DFT results

crystal; symmetry; case; observed; functional; atomic volume [Å³ per atom]
Nb3MnO6; C2/m; -; Nb3MnO6 (Immm): volume = 11.77 Å³/atom (298 K, diffraction); r²SCAN+U; 11.8
GaCs2SbBr6; Fm-3m; -; -; r²SCAN+rVV10; 35.8
PtS2; P21/c; -; PtS2 (P-3m1): volume = 18.26 Å³/atom (diffraction); r²SCAN+D4; 19.9
BeWB; P-6m2; treated as non-magnetic; -; PBE; 9.3
HgSe; Pnma; -; HgSe (F-43m): volume = 28.15 Å³/atom (diffraction); PBE; 31.9
Ba(OH)2·H2O; Cmc21; -; -; r²SCAN+rVV10; 10.1
WCsOF5; P1; -; -; HSE06+D3; 18.1
V3Zr2Si4; P21/c; -; -; r2SCAN; 14.9